Within MACE-MPA-0 (machine-learned potential), hexagonal Ti$_4$CdAlC$_2$ in P$\bar{6}$m2 (remark: without LO-TO splitting) is found to have a highest zone-center phonon frequency of 534 cm-1.
As measured, WSnO4 (Pnna) has a highest zone-centre phonon of 778 cm⁻¹ (powder, micro-Raman spectroscopy). WSnO4 in P4/mmm was studied in PBE (remark: without LO-TO splitting), where its highest zone-center phonon frequency equals 574 cm-1.
In experiments on Sb (R-3m), the highest zone-centre phonon is 150 cm⁻¹ (at room temperature, by Raman spectroscopy, on crystalline antimony of 99.999% purity). Within PBEsol, rhombohedral elemental antimony (biaxially strained by +2.4% in the (0001) plane, cell otherwise fixed) (remark: without LO-TO splitting) is found to have a highest zone-center phonon frequency of 134 cm-1.
WO3 in Pm-3m (+0.75% biaxial strain in the (001) plane) was studied in PBEsol (remark: without LO-TO splitting), where its highest zone-center phonon frequency equals 571 cm-1.